Computed values

At the PBEsol+DMFT level, MnO in P6$_3$mc (using the CdO cell parameters) shows a largest long-lived d-shell local moment in the paramagnetic state of 4.885 μB and a largest instantaneous d-electron local moment of 4.897 μB. At the r2SCAN+D3(BJ) level, C$_7$H$_7$ClO$_4$ in P$\bar{1}$ (under 1 GPa pressure) (remark: doubtful) shows an electron band mass of 6.12 m0. According to r2SCAN+D4, BaSe$_2$O in P$\bar{4}$2$_1$m (remark: doubtful: it includes the strain energy of another functional's geometry) has a heat of formation of -1.19 eV/atom. Measurements on ZnTe (phase not stated) find an electron mass of 0.122 m_e (3.5 K, cyclotron resonance). At the PBEsol level, wurtzite ZnTe in P6$_3$mc shows an electron band mass of 0.09 m0. At the PET-OMat-S (machine-learned potential) level, GeSb$_2$S$_2$Te$_2$ in Pmm2 shows an atomic volume of 30.0 Å^3/atom. At the HSE06 level, Ru$_7$Ni in P2/m (using the Fe$_7$Ni cell parameters) shows a calculated electronic band gap of 0.00 eV. At the SOGGA level, PdNiInSn in P4mm (-3.6% uniaxial deformation along [001], cell otherwise fixed) shows an electronic density of states near the Fermi level (within about 0.2 eV) of 0.356 states/eV per atom, a mean magnitude of the group velocity on the Fermi surface of 6.744 10⁵ m/s, an E$_{strained}$ − E$_{unstrained}$ of 18.08 meV/atom and a uniaxial stress σ (positive in tension) of -9.941 GPa. According to HSE06, Al$_4$SiO$_8$ in C2/m ((001) plane strained biaxially by -3.6%) has an atomic volume of 9.0 Å^3/atom. According to WC, MgHgSn$_2$As$_4$ in I$\bar{4}$ has a bulk modulus B of 53 GPa. At the r2SCAN+D3(BJ) level, C$_{12}$H$_{16}$CdN$_2$S$_8$ in C2/m ((010) plane strained biaxially by -0.8%) shows a largest N–ligand distance in the first coordination shell of 1.341 Å and an out-of-plane strain normal to (010) of 1.029 %. According to TASK, HfZr$_2$S$_4$Se$_2$ in P$\bar{3}$m1 has an electron band mass of 0.64 m0. At the SevenNet-l3i5 (machine-learned potential) level, SrTaNO2 in Ima2 (-4.5% biaxial strain in the (001) plane) shows an E$_{strained}$ − E$_{unstrained}$ of 62.28 meV/atom and a mean in-plane stress (negative in compression) of -14.55 GPa. According to optB88-vdW, TaNbN$_2$ in P$\bar{3}$m1 ((11$\bar{2}$0) plane strained biaxially by +0.75%) has a calculated electronic band gap of 0.00 eV. According to PBEsol, Pd$_6$NiAg in P4/mmm (+1% uniaxial deformation along [001], cell otherwise fixed) has an average nearest-neighbor distance ⟨d$_{NN}$⟩ of 2.691 Å, a minimum distance from Ni to its nearest neighbors of 2.677 Å and a largest Ni–ligand distance in the first coordination shell of 2.730 Å. At the PBE0 level, brownmillerite Sr2In2O5 in Ima2 (+1.6% biaxial strain in the (100) plane, other dimensions held) shows a calculated minimum vertical band gap of 2.963 eV. According to PBEsol+D3, Cu2AlBSe4 in I-4 has a direction-averaged hole mass m$_h$ (harmonic mean) of 0.407 m0. At the r2SCAN level, SrYAgSe3 in Cmcm (+1.5% biaxial strain in the (100) plane) shows a length of lattice vector a of 4.150 Å, a unit-cell parameter b of 14.03 Å, a c-axis lattice parameter of 10.87 Å, a density of 5.473 g/cc, an average nearest-neighbor distance ⟨d$_{NN}$⟩ of 2.751 Å and a minimum distance from Y to its nearest neighbors of 2.910 Å. At the SevenNet-l3i5 (machine-learned potential) level, Gd$_3$O in P6$_3$22 shows a VRH shear modulus G of 17.45 GPa, a polycrystalline Young's modulus (Hill) of 49.01 GPa, a c$_{11}$ of 99.19 GPa, a c$_{12}$ of 67.86 GPa, a c$_{13}$ of 73.52 GPa and a c$_{33}$ of 165.2 GPa. According to ωB97X, H$_2$Ca$_2$O$_3$ in P$\bar{3}$m1 (+1.6% [11$\bar{2}$0] uniaxial strain) has a strong-absorption edge at α = 10 × 10⁴ cm⁻¹ of 11.02 eV, a reflectivity at 589 nm of 4.036 %, a RI at 589 nm of 1.503, an imaginary part of the refractive index at 589 nm of 0.000, a RI at 193 nm of 1.568 and an imaginary part of the refractive index at 193 nm of 0.000. According to vdW-DF2, Mg$_3$CuTi$_4$N$_8$ in P1 (using the Mg$_3$CdTi$_4$N$_8$ cell parameters) has an electronic density of states near the Fermi level (within about 0.4 eV) of 0.327 states/eV per atom. Measurements on NiPt (disordered, Fm-3m) find a saturation moment per atom of 0.25 μB (disordered, vibrating sample magnetometer). According to PBEsol+SOC, CuAu-type NiPt has a magnetic moment of 0.37 μB/atom. At the M06-SX level, Zr$_4$Rh$_4$Sb$_3$As in P$\bar{4}$3m shows a calculated electronic band gap of 1.66 eV. At the r2SCAN level, Ta4Au in Fmmm (+1.6% biaxial strain in the (001) plane) shows a length of lattice vector a of 3.501 Å, a unit-cell parameter b of 4.642 Å, a c-axis lattice parameter of 22.34 Å, a density of 16.84 g/cc, an average nearest-neighbor distance ⟨d$_{NN}$⟩ of 2.818 Å and a minimum distance from Au to its nearest neighbors of 2.844 Å. At the SCAN+rVV10 level, YFe$_2$O$_6$ in P$\bar{3}$1m shows a largest on-site spin moment of 1.917 μB. At the PET-OMat-S (machine-learned potential) level, Mg$_4$La$_4$Al$_3$CdIn$_4$ in P$\bar{4}$3m shows a VRH shear modulus G of 16.57 GPa, a polycrystalline Young's modulus (Hill) of 44.62 GPa, a c$_{11}$ of 61.70 GPa, a c$_{12}$ of 41.90 GPa, a c$_{44}$ of 23.39 GPa and a Poisson's ratio (Voigt–Reuss–Hill average) of 0.347. According to MACE-MPA-0 (machine-learned potential), Mo$_4$Ru$_3$Ni$_3$ in P3m1 (remark: without LO-TO splitting) has a highest Γ-point phonon frequency of 216 cm^-1. At the MS-PBEl level, inverse perovskite Ti$_3$InN (-0.8% [001] uniaxial strain) shows an E$_{strained}$ − E$_{unstrained}$ of -0.701 meV/atom and a uniaxial stress σ (positive in tension) of 1.317 GPa. In experiments on YPo (Fm-3m), the volume is 30.53 Å³/atom (diffraction). According to r2SCAN+SOC, YPo in P6$_3$/mmc has an atomic volume of 31.9 Å^3/atom. According to HSE06, Sr$_3$NiPtO$_6$ in R$\bar{3}$c has a magnetic moment of 0.18 μB/atom. At the PET-OMat-S (machine-learned potential) level, PdCuIn$_2$ in P$\bar{6}$m2 shows a VRH shear modulus G of 27.27 GPa, a polycrystalline Young's modulus (Hill) of 74.50 GPa, a c$_{11}$ of 107.5 GPa, a c$_{12}$ of 85.54 GPa, a c$_{13}$ of 68.78 GPa and a c$_{33}$ of 184.9 GPa. According to HSE06, Ba$_2$AlGeP in P2$_1$/m has a calculated minimum vertical band gap of 0.868 eV. In experiments on unstrained BaMgF4 (Cmc21), the volume is 14.50 Å³/atom (200 K, diffraction). At the MACE-MPA-0 (machine-learned potential) level, BaMgF4 in Cmcm (+3% uniaxial strain along [010]) shows an atomic volume of 15.7 Å^3/atom.